Simulation summary

KLaO4W (I4mm, no. 107) was studied in DFT-PBE, where its density equals 7.059 g/cc, its mean nearest-neighbour distance equals 2.124 Å, its lattice constant a equals 3.957 Å, its c-axis lattice parameter equals 12.80 Å and its average distance from the W site to its 6 nearest neighbors equals 2.019 Å.

Within HSE03, Cl6LaY (P-6, no. 174) ((0001) biaxial strain, ε = +2%) is found to have a calculated bandgap energy of 5.2 eV.

NbSiC2 (P63mc) was studied in DFT-PBEsol, where its mean atomic volume equals 12 Å^3/atom.

Within PBE+D3(BJ), MoS6Se2W3 (Imm2, no. 44) ((010) biaxial strain, ε = -2%) is found to have a longest S–X distance (X = first-shell neighbor) of 2.399 Å and a strain along the (010) plane normal of 0.714 %.

A sheet of GeSiCS was studied in DFT-r2SCAN (remark: doubtful), where its E_vac − E_CBM equals 3.1 eV.

Within DFT-r2SCAN, chalcopyrite CdSb2Sn ((001) biaxial strain, ε = +1.5%) is found to have an energy relative to the unstrained structure of 2.536 meV per atom and a mean in-plane stress σ∥ (positive = tensile) of 0.804 GPa.

Within SevenNet-0 (machine-learned potential), BiFe2LaO6 (R3, no. 146) is found to have a frequency of the lowest Γ-point optical mode (negative values denote imaginary frequencies) of 81.85 cm⁻¹.

CoRh (P-6m2, no. 187) (biaxially strained by +3% in the (0001) plane, cell otherwise fixed) was studied in DFT-PBEsol, where its mean nearest-neighbour distance equals 2.591 Å, its minimum first-shell coordination distance d_min of Co equals 2.591 Å and its longest Co–X distance (X = first-shell neighbor) equals 2.698 Å.

Within rigid-ion Morse (force field), GeO8Si3 (C2/m, no. 12) ((100) biaxial strain, ε = +1%) is found to have a mean atomic volume of 9 Å^3/atom.

C2MoTi (R-3m, no. 166) (at 9 GPa) was studied in DFT (LDA), where its density of states within about 0.2 eV of the Fermi energy equals 0.308 states/eV per atom and its mean magnitude of the group velocity on the Fermi surface equals 5.646 10⁵ m/s.

Within PBE+D3(BJ), S4SnTa (P2/m, no. 10) (using the TaSnSe4 cell parameters) is found to have a DOS(EF) of 0.486 states/eV per atom.

Within DFT-r2SCAN, Al2AsSb (R3m, no. 160) ((0001) biaxial strain, ε = +0.8%) (remark: doubtful: it includes the strain energy of another functional's geometry) is found to have an energy relative to the unstrained structure of 4.591 meV per atom.

BiCsO2 (C2/c, no. 15) was studied in DFT-PBE, where its calculated bandgap energy equals 2.4 eV.

Within rev-vdW-DF2, AsPdSe (Immm, no. 71) (at 10 GPa) is found to have a density of states within about 0.2 eV of the Fermi energy of 0.525 states/eV per atom.

A nanosheet of Mo3S4Se2 (biaxial strain ε∥ = -0.5%) was studied in Stillinger-Weber (force field), where its frequency of the lowest Γ-point optical mode (negative values denote imaginary frequencies) equals 109.0 cm⁻¹.

Within DFT-PBE, NbSe2TaTe2 (P3m1, no. 156) (remark: doubtful: it includes the strain energy of another functional's geometry) is found to have a ΔHf of -0.6 eV/atom.

Within SevenNet-0+D3(BJ) (machine-learned potential), InTe (P6_3/mmc, no. 194) is found to have a mean atomic volume of 36 Å^3/atom. When InTe (Fm-3m) is measured, the volume is 29.22 Å³/atom (diffraction).

orthorhombic tridymite (O2Si) (C222_1, no. 20) ((001) biaxial strain, ε = +1.5%) was studied in DFT-PBEsol, where its mean atomic volume equals 16 Å^3/atom. In experiments on unstrained O2Si (C2221), the volume is 15.08 Å³/atom (diffraction).

IrSi (F-43m) was studied in PET-OMAD-S (machine-learned potential), where its E − E(Pnma) equals 661.9 meV per atom.

B2Fe3Ni (Fmm2, no. 42) ((001) biaxial strain, ε = +1%) was studied in DFT-PBEsol, where its net magnetization equals 1.0 μB per atom.

Within SCAN, C4GeSi5 (Cm, no. 8) is found to have a calculated bandgap energy of 0.0 eV.

Within DFT-r2SCAN, Ge6Pb2Si3Sn (P31m, no. 157) ((0001) biaxial strain, ε = -2.4%) (remark: doubtful) is found to have an energy relative to the unstrained structure of 14.23 meV per atom.

Ge4LaPt4Y (P4mm, no. 99) was studied in PET-MAD-S 1.6 (machine-learned potential), where its compression modulus equals 121 GPa.

Within DFT-PBEsol, AlF4K (Cmmm, no. 65) is found to have a ΔHf of -3.3 eV/atom.

Within DFT-PBEsol, HfMoN2 (P-6m2, no. 187) (+0.75% shear deformation between [11-20] and [0001]) is found to have a mean nearest-neighbour distance of 2.183 Å, a minimum first-shell coordination distance d_min of Hf of 2.283 Å and a longest Hf–X distance (X = first-shell neighbor) of 2.300 Å.

GaMg3P (Pm-3m, no. 221) was studied in DFT-PBEsol, where its density equals 2.542 g/cc, its mean nearest-neighbour distance equals 2.621 Å, its lattice constant a equals 4.840 Å and its average distance from the P site to its 6 nearest neighbors equals 2.420 Å.

H12N6O4Pd (C2/m, no. 12) ((001) biaxial strain, ε = +3.6%) was studied in r²SCAN+rVV10, where its lattice constant a equals 10.67 Å, its lattice parameter b equals 7.239 Å, its c-axis lattice parameter equals 5.837 Å, its density equals 2.156 g/cc, its mean nearest-neighbour distance equals 1.120 Å and its minimum first-shell coordination distance d_min of H equals 1.017 Å.

Cu2SSe3Tl2 (C2, no. 5) was studied in DFT-PBEsol, where its calculated bandgap energy equals 0.0 eV.

Within RPBE, Al6AsP2Sb3 (Pmm2, no. 25) is found to have a hole effective mass mh* harmonically averaged over directions of 0.254 m_0.

cubic perovskite PbSnO3 (Pm-3m) was studied in GW (G0W0@PBE), where its calculated bandgap energy equals 2.6 eV. As measured, PbSnO3 (Fd-3m) has a band gap of 2.8 eV (powder, UV-vis diffuse reflectance).

AgIn2KSe4 (I-4, no. 82) (at 8 GPa) was studied in DFT-PBE, where its density equals 5.991 g/cc, its mean nearest-neighbour distance equals 2.629 Å, its minimum first-shell coordination distance d_min of K equals 3.107 Å, its longest K–X distance (X = first-shell neighbor) equals 3.107 Å and its relative change in volume ΔV/V0 equals -25.43 %.

K2NbO6Ta (Fm-3m, no. 225) was studied in SCAN, where its calculated bandgap energy equals 2.1 eV. In experiments on KTa0.5Nb0.5O3 (alloy), the band gap is 3.6 eV.